| Crystal | Symmetry | System | experimental value | Functional | Remark | Result |
|---|---|---|---|---|---|---|
| TiCu | P4/nmm | -4.5% biaxial strain in the (001) plane | - | PBE | - | electronic DOS in a window of about ±0.2 eV centered on the Fermi energy 0.599 states/eV per atom; avg. Fermi velocity vF 4.080 10⁵ m/s; E_strain 27.16 meV atom⁻¹; average in-plane normal stress (+ tensile, − compressive) -5.655 GPa |
| ordered Hf0.125Ti0.875Si | Pm, monoclinic | uniaxially strained by +1% along [010] | - | MACE-MPA-0 (machine-learned potential) | - | mean atomic volume 15.1 Å³/atom |
| Ta2VC3 | Immm, orthorhombic | +1.2% (001) biaxial strain | - | r2SCAN | - | unit cell dimension a 3.137 angstrom; b lattice parameter 4.440 angstrom; unit-cell parameter c 9.225 angstrom; density 11.60 g/cm3; average nearest-neighbor distance ⟨dNN⟩ 2.179 angstrom; shortest bond length from V to its first coordination sphere 2.172 angstrom |
| ilmenite-type MnGeO3 | - | under 15 GPa | MnGeO3 (Pbca) at ambient pressure: volume = 12.20 Å³/atom (diffraction) | PBEsol | - | mean atomic volume 9.7 Å³/atom |
| NbMoS2Se2 | - | 2D slab | - | GFN1-xTB (tight binding) | - | electronic DOS in a window of about ±0.2 eV centered on the Fermi energy 0.793 states/eV per atom |
| CsICl2 | R-3m, rhombohedral | - | - | HSEsol | - | calculated smallest valence-to-conduction band gap at the same k-point 3.624 eV |
| Li2IrFeO4 | R-3m, rhombohedral | under 6 GPa | - | PBEsol | - | electronic DOS in a window of about ±0.2 eV centered on the Fermi energy 0.630 states/eV per atom; near-EF spin polarization -16.43 %; maximum spin magnetic moment on a single atom 3.835 μB |
| Sr2HfSnO6 | P4/m, tetragonal | - | - | PBEsol | - | unit cell dimension a 5.691 angstrom; unit-cell parameter c 4.137 angstrom; density 7.044 g/cm3; average nearest-neighbor distance ⟨dNN⟩ 2.168 angstrom; shortest bond length from Sr to its first coordination sphere 2.612 angstrom; distance from Sr to its farthest first-shell neighbor 2.845 angstrom |
| cubic LaAlO3 | Pm-3m, cubic | uniaxially strained by +1.5% along [110] | unstrained LaAlO3 (rhombohedral perovskite, R-3c): density = 6.51 g/cm³ | PBEsol | - | density 6.566 g/cm3; average nearest-neighbor distance ⟨dNN⟩ 2.042 angstrom; shortest bond length from La to its first coordination sphere 2.662 angstrom; distance from La to its farthest first-shell neighbor 2.707 angstrom; ⟨ε⊥⟩ -0.315 % |
| TaVO5 | Pm, monoclinic | under 6 GPa | - | PBE | - | distance from Ta to its farthest first-shell neighbor 2.086 angstrom; volumetric strain -7.040 % |
| LiTaO3 | C2/c, monoclinic | -2% (100) biaxial strain | - | PBE | doubtful | electron band mass 2.27 mₑ |
| NbSiC2 | P-4m2, tetragonal | - | - | LDA | - | mean atomic volume 12.0 Å³/atom |
| SrCaSTe | R3m, rhombohedral | uniaxially strained by +1% along [0001] | - | PBE | - | ⟨ε⊥⟩ -0.278 % |
| Ga2AlSb3 | I-4m2, tetragonal | - | - | AM05 | - | bulk modulus 50 GPa |
| KFe2As2 | I4/mmm, tetragonal | uniaxially strained by +1% along [100] | - | PBEsol | - | magnetization M 0.27 Bohr magnetons per atom |
| GaAlSe3 | Imma, orthorhombic | - | - | PET-OMat-S (machine-learned potential) | - | enthalpy of formation -0.48 eV per atom |